Simulation summary

HfTi2C (Cmmm) / PET-OMat-S (machine-learned potential) / volume 15.8 Å³ per atom
Pb2CdSnS4 (Cmmm) / DFT (r2SCAN) / onset of strong absorption (10 per μm) 1.710 eV / reflectance at 589 nm 44.93 % / refractive index at 589 nm 4.643 / extinction coefficient at 589 nm 1.373 / refractive index at 193 nm 1.085 / extinction coefficient at 193 nm 1.681
CsSiN (P4/nmm) / DFT (r2SCAN) / volume 33.3 Å³ per atom
Ag2BiGaS4 (I-42m) / DFT (PBEsol) / volume 23.8 Å³ per atom
Pb2Sn2CdS5 (R3m) / MACE-MPA-0 (machine-learned potential) / bulk modulus 51 GPa
Ag3AuCd2O8 (P-1), under biaxial strain of -3.6% in the (010) plane, other dimensions fixed / DFT (PBEsol) / energy relative to the unstrained cell 31.79 meV/atom / mean in-plane stress, positive in tension -12.27 GPa
Al3GaS4F4 (P3m1) / SevenNet-0+D3(BJ) (machine-learned potential) / elastic constant C44 6.59 GPa / Poisson's ratio (Hill average) 0.298
chalcopyrite AgInSe2 (I-42d), uniaxially strained by +1.6% along [001] / SevenNet-l3i5 (machine-learned potential) / volume 29.1 Å³ per atom [lab value: unstrained AgInSe2 (I-42d): volume 27.00 Å³/atom (diffraction)]
VPtAl (P6_3/mmc), in the MnPtAl lattice / DFT (r2SCAN) / elastic constant C13 88.92 GPa / elastic constant C33 225.1 GPa / elastic constant C44 4.95 GPa / largest spin moment on one atom 1.979 μB / Poisson's ratio (Hill average) 0.411
Ta2ZnC (R-3m) / HSEsol+SOC / volume 14.0 Å³ per atom
Ag2MnSeO6 (R3), spins parallel / hybrid DFT (HSE06) / largest spin moment on one atom 2.945 μB
BaNb2O6 (Pmma) / DFT (PBEsol) / volume 13.9 Å³ per atom [lab value: BaNb2O6 (P21/c): volume 13.86 Å³/atom (diffraction)]
Ti4O4TeS3 (I4mm) / rev-vdW-DF2 / energy of formation -2.11 eV per atom
ScSnF5 (Immm) / PET-MAD-S 1.6 (machine-learned potential) / bulk modulus 71 GPa
TiFeCoGe (F-43m) / r2SCAN+rVV10 / energy of formation -0.39 eV per atom
La2C2As4ClF (Pm) / DFT (PBEsol) / volume 23.3 Å³ per atom